Simulation summary

compound & symmetry & system & method & remark & result & measured \\
\hline
Mg₃In₂ & R3̄m, No. 166 & - & PBEsol & without LO-TO splitting & highest optical phonon frequency at Γ 220 cm^-1 & - \\
GaAl3As4 & P-4m2 & - & PBEsol & - & bulk modulus B_0 72 GPa & - \\
NiAgIr₂ & P4/mmm, No. 123 & - & r2SCAN & - & DOS near E_F (about ±0.2 eV) 1.351 states/eV per atom; Hill shear modulus 87.92 GPa; Young's modulus E in the Hill approximation 235.8 GPa; stiffness matrix element C11 363.0 GPa; stiffness matrix element C12 214.2 GPa; stiffness matrix element C13 200.2 GPa & - \\
LiAu₅ & F4̄3m, No. 216 & - & r2SCAN & - & crystal density 14.50 g/cm³; average nearest-neighbor distance 2.874 angstrom; lattice constant a 7.688 angstrom; average distance from the Li site to its 16 nearest neighbors 3.223 angstrom & - \\
L12 LuPd₃ & - & - & PBEsol & - & stiffness matrix element C44 89.42 GPa; polycrystalline Poisson's ratio ν (Hill average) 0.313; v_L (polycrystal) 4.426 km s⁻¹; shear sound speed (polycrystalline) 2.310 km s⁻¹; Debye characteristic temperature from elastic data 303.9 K & - \\
B2 ScPt & - & - & PBE & - & cell volume per atom 18.0 Å^3/atom & volume = 17.45 Å³/atom (diffraction) \\
hexagonal vanadium diboride & - & - & AM05 & - & cell volume per atom 7.7 Å^3/atom & volume = 7.82 Å³/atom (diffraction) \\
AgAl & P3m1, No. 156 & - & EAM (force field) & doubtful: it relaxed to a cell whose proportions differ from the given one's by over 8% & cell volume per atom 16.9 Å^3/atom & AgAl (R-3m): volume = 17.18 Å³/atom (diffraction) \\
ordered Ga₀.₅Al₀.₅N & R3m, No. 160 & +0.8% biaxial strain in the (0001) plane & PBE & - & electron band mass 0.21 m_e & - \\
B3 aluminum antimonide & - & at 2 GPa & PBEsol & without LO-TO splitting & highest optical phonon frequency at Γ 324 cm^-1 & AlSb (F-43m) at ambient pressure: highest zone-centre phonon = 319 cm⁻¹ (infrared reststrahlen reflectivity) \\
HfZn3 & Fm-3m & - & PET-OMat-S (machine-learned potential) & - & cell volume per atom 16.3 Å^3/atom & - \\
rhombohedral lanthanum aluminate & - & +1% biaxial strain in the (0001) plane & PBEsol & - & strain energy E_s 2.853 meV per atom; average in-plane stress (tensile positive) 4.262 GPa & - \\